crystal & space group & functional & volume [Å³ per atom] & observed \\
\hline
cubic RbMgH$_3$ & - & r2SCAN meta-GGA & 13.8 & - \\
NaGa$_2$F$_7$ & Imma & r2SCAN meta-GGA & 13.5 & - \\
KNi$_2$Cu$_2$Sn$_2$ & R$\bar{3}$m & r2SCAN meta-GGA & 19.9 & - \\
Ra$_3$BiBO$_3$ & R3m & r2SCAN+rVV10 & 26.6 & - \\
hexagonal SrGeSi₃O₉ & P6̄c2 & r2SCAN meta-GGA & 12.4 & - \\
hexagonal BN & - & HSE06+D3 & 8.8 & volume = 9.04 Å³/atom (diffraction) \\
Sm3Y2Pd2Sb & Fmm2 & r2SCAN meta-GGA & 26.5 & - \\
KLiIr$_4$B$_4$ & P4/mmm & DFT (PBE) & 15.0 & - \\
LuSb2O4Cl & P4/mmm & r2SCAN meta-GGA & 15.3 & - \\
ScCoSb & F$\bar{4}$3m & r2SCAN meta-GGA & 18.9 & - \\
K$_2$CaF$_4$ & Fd$\bar{3}$m & r2SCAN+rVV10 & 19.4 & - \\
Cs2BiCl4F & P4/mmm & r2SCAN+rVV10 & 34.4 & - \\
LuGa & Cmcm & DFT (PBE) & 22.4 & - \\
LuSI & R$\bar{3}$m & r2SCAN+rVV10 & 29.6 & - \\
Ba2ZrS4 & I4/mmm & r2SCAN meta-GGA & 28.1 & - \\
HfBe & Cmcm & r2SCAN meta-GGA & 15.5 & - \\
TmTa3S6 & R32 & r2SCAN meta-GGA & 19.6 & - \\
Pt7Ag & Fm-3m & DFT (PBE) & 15.8 & - \\
delafossite LuAgO$_2$ & - & r2SCAN+rVV10 & 15.4 & - \\
Ca$_3$GeO$_5$ & Pmn2$_1$ & r2SCAN meta-GGA & 14.4 & - \\
Ir$_3$Zn & P$\bar{6}$m2 & r2SCAN meta-GGA & 14.0 & - \\
RuTeS & P2$_1$3 & r2SCAN+rVV10 & 18.3 & - \\
Li2PdF4 & P21/c & r2SCAN+rVV10 & 10.6 & - \\
CsK$_3$S$_4$ & P$\bar{3}$m1 & r2SCAN+rVV10 & 32.0 & - \\